DFT results

trigonal HfZrS2Se2 (space group #156), (0001) biaxial strain, ε_∥ = +2.4%, ε_⊥ = 0 by LDA+SOC -> m_e* 0.57 mₑ
trigonal SnPt2S6 (space group #164), -2% equibiaxial strain in (0001) by DFT (LDA) -> calculated smallest valence-to-conduction band gap at the same k-point 1.084 eV
tetragonal SiO2 (space group #141) by RPBE -> lowest Γ-point phonon frequency excluding acoustic modes (imaginary reported as negative) 330.5 1/cm
rhombohedral ordered AlP0.5As0.5 (space group #160), -1.2% equibiaxial strain in (0001) by DFT-PBE -> atomic volume 21.8 A^3/atom
tetragonal Nb3Si (space group #86), with the lattice vectors of Zr3Si by DFT (LDA) -> density of states within about 0.4 eV of the Fermi energy 0.907 states/eV per atom
wurtzite LiCl, uniaxial strain ε = +1.6% along [0001] by DFT-PBE -> atomic volume 21.0 A^3/atom [experiment: unstrained LiCl (Fm-3m): volume 17.00 Å³/atom (diffraction)]
MgAl2HfO6 (space group R32) by DFT (r2SCAN) -> formation enthalpy -3.24 eV per atom
orthorhombic Mg14HfSn (space group #38) by DFT-PBE -> cell length a 10.36 Å, b-axis lattice constant 6.230 Å, c 11.19 Å, ρ_calc 2.932 g/cm3, average nearest-neighbor distance ⟨d_NN⟩ 3.097 Å
hexagonal TiN (space group #194), with the lattice vectors of MoN by DFT-PBE -> average nearest-neighbor distance ⟨d_NN⟩ 2.179 Å, ⟨d⟩ from the Ti site to its 6 NNs 2.179 Å
monoclinic Co2Ni2GeSi3 (space group #6), with the lattice vectors of Co2Pt2GeSi3 by DFT-PBEsol -> density of states within about 0.2 eV of the Fermi energy 0.391 states/eV per atom
AgInAsCl (space group P3m1), +1% biaxial strain in the (0001) plane by HSE06@PBE -> calculated smallest valence-to-conduction band gap at the same k-point 0.992 eV
monoclinic Ca2CdZnO4 (space group #6) by DFT-PBE -> atomic volume 16.1 A^3/atom